Calculated properties

At the r2SCAN+rVV10 level, a (141)-oriented surface of TlReO4 (thallium rhenium oxide) in Pbcn shows a surface energy per unit area of 0.26 J/m2.
At the r2SCAN+rVV10 level, As3 Nd2 Se2 in C2/m shows a crystallographic density Dx of 6.61 g/cm^3, an energy above the lowest-energy combination of other phases of 82 meV atom⁻¹ and a Fermi-level density of states of 0.18 per eV per atom.
At the DFT (r2SCAN) level, Sc3V2Si3 (scandium vanadium silicide) in P6_3/mcm shows an E_f of -0.72 eV per atom.
According to DFT (r2SCAN), Cs2 N3 O6 Ti6 in P-3 has an E_f of -2.52 eV per atom.
According to r2SCAN+rVV10, As3 Mo3 Si1 in P6_3/m has a crystallographic density Dx of 6.67 g/cm^3, an energy above the lowest-energy combination of other phases of 127 meV atom⁻¹, an atomisation energy per atom of 4.80 eV per atom and a Fermi-level density of states of 0.40 per eV per atom.
According to DFT-PBEsol, NdTaO4 in I222 has an average volume per atom of 14.0 Å³ per atom. In experiments on NdTaO4 (C2/c), the volume is 13.06 Å³/atom (diffraction).
According to HSE06, as a correction to r2SCAN+rVV10, F3 H3 Hg1 O1(0001) surface in R-3 has an IP (HSE06) of 9.22 eV and an electron affinity χ of the lowest-energy surface calculated with HSE06 of 4.90 eV.
At the r2SCAN+U level, Ba1 K2 O16 P4 V2 in Cm shows an E_f of -2.65 eV per atom.
At the derived from HSE06, and from the study of doping limits (r2SCAN, against HSE06's band edges) level, Br1 P1 S2 Zn4 in I-42m shows an energy difference between the n-type and p-type doping limits of 0.57 eV.
According to DFT (r2SCAN), O23 Si12(010) surface in P2 (remark: may be polar) has a surface energy per unit area of 1.49 J/m2.
At the DFT (r2SCAN) level, FeTiMo15S31 (iron titanium molybdenum sulfide) in P1 shows a shear modulus μ of 28 GPa and a Young's modulus of 70 GPa.
According to DFT (r2SCAN), a neutral vacancy on the Ru sublattice in Mg2RuCl6 (magnesium ruthenium chloride) in C2/m (Ru-rich) has an E_f of -0.08 eV.
At the hybrid DFT (HSE06) level, O3 Sb1 Sc1 in R-3 shows a computed direct band gap of 4.92 eV.
According to r2SCAN+rVV10, KNb2Cl9 (potassium niobium chloride) in P6_3/mmc has a magnetization M of 0.00 Bohr magnetons per atom.
According to hybrid DFT (HSE06), LiCuGa2O4 (lithium copper gallium oxide) in Pc has a computed direct band gap of 1.73 eV, a computed E_gap with SO coupling of 1.59 eV, a crystallographic density Dx of 5.00 g/cm^3 and an energy above the lowest-energy combination of other phases of 66 meV atom⁻¹.
According to DFT (r2SCAN), a (31-1)-oriented surface of La2Sc3O7 (lanthanum scandium oxide) in C2/m has an E_vac − EF of 2.12 eV.